Calculated properties

Compound	Space group	Functional	Remark	Result	lab value
PrKSiSe4	P21, no. 4	DFT-HSE06	4f levels left out	theoretical smallest direct gap 3.09 eV	-
SiTeS	P21/c, no. 14	DFT-HSE06	-	theoretical smallest direct gap 2.89 eV	-
Ta2Sr4O9	P-3c1, no. 165	DFT-HSE06	-	theoretical smallest direct gap 5.82 eV	-
SrGeSe2	P21/c, no. 14	DFT-HSE06	-	theoretical smallest direct gap 1.99 eV	-
InKTe2	I4/mcm, no. 140	DFT-HSE06	-	theoretical smallest direct gap 1.99 eV	-
orthorhombic antiperovskite Sr3SiO	-	DFT-HSE06	-	theoretical smallest direct gap 0.76 eV; ρ 3.98 g/cm3; formation energy ΔE_cp relative to the most competing phases -13 meV per atom	band gap 0.84 eV (powder, diffuse reflectance)
Ag2FeSnS4	I-42m	DFT-HSE06	-	theoretical smallest direct gap 1.71 eV	-
rhombohedral lanthanum ferrite	-	r2SCAN+U	-	theoretical smallest direct gap 2.76 eV	-
Sr2NiWO6 (strontium nickel tungstate)	I4/m, no. 87	r2SCAN+U	-	theoretical smallest direct gap 3.53 eV; bandgap calculated with spin–orbit coupling (SOC) 3.45 eV	band gap 3.17 eV (powder, diffuse reflectance)
SmScB2O6	R-3, no. 148	DFT-HSE06	4f levels left out	theoretical smallest direct gap 6.52 eV; bandgap calculated with spin–orbit coupling (SOC) 6.52 eV	-
AlMgLiF6	P321, no. 150	r2SCAN+rVV10	-	theoretical smallest direct gap 8.99 eV	-
Ga2Ge2O7	C2/c, no. 15	DFT-HSE06	-	theoretical smallest direct gap 4.73 eV; ρ 4.92 g/cm3; formation energy ΔE_cp relative to the most competing phases 14 meV per atom	-
ordered Sc0.25Ga0.75N	Cm, no. 8	DFT-HSE06	-	theoretical smallest direct gap 3.42 eV	-
Ti2Cu2La2Ba2O11	P4/mmm, no. 123	DFT-HSE06	-	theoretical smallest direct gap 3.28 eV	-
ordered CuIn0.5Al0.5Te2	I-4, no. 82	DFT-HSE06	-	theoretical smallest direct gap 1.56 eV; bandgap calculated with spin–orbit coupling (SOC) 1.32 eV; ρ 5.56 g/cm3; formation energy ΔE_cp relative to the most competing phases 3 meV per atom	-
TiBi2O5	Cmc21, no. 36	DFT-HSE06	-	theoretical smallest direct gap 3.90 eV; ρ 7.07 g/cm3; formation energy ΔE_cp relative to the most competing phases -8 meV per atom	-